{"formula": "Cs5H3F2", "sg": "C2/m, No. 12", "case": "-2.4% isotropic strain within the (001) plane", "xc": "r²SCAN+D4", "V/N [Å³ per atom]": 28.4}
{"formula": "SO2", "sg": "P1", "case": "at 2 GPa", "xc": "LDA", "V/N [Å³ per atom]": 12.8, "experiment": "SO2 (Aea2) at ambient pressure: volume = 18.45 Å³/atom (143 K, diffraction)"}
{"formula": "LiNbO3-type ZnSnO3", "sg": "R3c", "xc": "BLYP", "V/N [Å³ per atom]": 12.2}
{"formula": "In4N2PAs", "sg": "P3m1, No. 156", "xc": "r²SCAN+SOC", "V/N [Å³ per atom]": 20.8}
{"formula": "Cu2SiS2Te", "sg": "Imm2, No. 44", "case": "under 12 GPa pressure", "xc": "PBEsol", "V/N [Å³ per atom]": 17.5}
{"formula": "Ta2WMo", "sg": "Fm-3m", "xc": "MS2", "V/N [Å³ per atom]": 16.4}
{"formula": "Sn4S2Se5Te", "sg": "P3m1, No. 156", "xc": "LDA", "V/N [Å³ per atom]": 24.3}
{"formula": "SnPbS2", "sg": "P4/mmm, No. 123", "xc": "HSE06", "V/N [Å³ per atom]": 25.6}